Simulation summary

Q: What does CHGNet 0.3.0 (machine-learned potential) give for Sc4SiO8 (C2/m, No. 12) (pressure: 1.5 GPa)?
A: The average volume per atom is 12 Å³/atom.

Q: What does PBE give for CaSrSn2O6 (P4/mmm)?
A: The average volume per atom is 14 Å³/atom.

Task: estimate the PBEsol result for ZrTiWC (P-6m2, No. 187).
Answer: average volume per atom 15 Å³/atom

Task: estimate the EAM (force field) result for TiW2 (Fmmm, No. 69).
Answer: average volume per atom 16 Å³/atom

Task: estimate the SevenNet-0+D3(BJ) (machine-learned potential) result for ordered In0.5Ga0.5S0.25Se0.75 (P3m1, No. 156).
Answer: average volume per atom 26 Å³/atom

Q: What does PBE give for ordered Hf0.5Ti0.5Si (Pmc2_1, No. 26) (+0.75% isotropic strain within the (001) plane)?
A: The average volume per atom is 16 Å³/atom.

Q: What does SevenNet-l3i5 (machine-learned potential) give for Ni3Sb (P6_3/mmc, No. 194)?
A: The average volume per atom is 13 Å³/atom.
In experiments on Ni3Sb (Pmmn), the volume is 13.02 Å³/atom (diffraction).

Q: What does PET-OMAD-S (machine-learned potential) give for tetragonal SrTiO3?
A: The average volume per atom is 12 Å³/atom.
As measured, it has a volume of 11.84 Å³/atom (diffraction).

Task: estimate the MACE-MPA-0+D3(BJ) (machine-learned potential) result for ZnSnO3 (C2/m, No. 12) (+1.2% axial strain in the [010] direction).
Answer: average volume per atom 13 Å³/atom

Task: estimate the r2SCAN result for Zr2TiPtSi4 (Pm, No. 6) (-1% isotropic strain within the (001) plane).
Answer: average volume per atom 17 Å³/atom

Q: What does MACE-MPA-0 (machine-learned potential) give for B2 AuZn (Pm-3m)?
A: The average volume per atom is 16 Å³/atom.
As measured, AuZn (Pm-3m) has a volume of 15.58 Å³/atom (diffraction).

Q: What does PBEsol give for ordered Sn0.5Ge0.25Si0.25O2 (P2/m, No. 10)?
A: The average volume per atom is 10 Å³/atom.

Task: estimate the PBEsol result for ordered Mg0.5Zn0.5O (P4/mmm, No. 123) (-3% axial strain in the [110] direction).
Answer: average volume per atom 9 Å³/atom

Q: What does rigid-ion Morse (force field) give for Ba2ZrTiO6 (P4/mmm) (+3% biaxial strain in the (001) plane)?
A: The average volume per atom is 14 Å³/atom.

Task: estimate the PET-OMat-S (machine-learned potential) result for RuCo (Cm, No. 8) (-4.5% axial strain in the [001] direction).
Answer: average volume per atom 12 Å³/atom

Task: estimate the AM05 result for galena (PbS) (Fm-3m, No. 225) (pressure: 1 GPa).
Answer: average volume per atom 26 Å³/atom
Experimentally, PbS (Fm-3m) at ambient pressure has a volume of 26.15 Å³/atom (diffraction).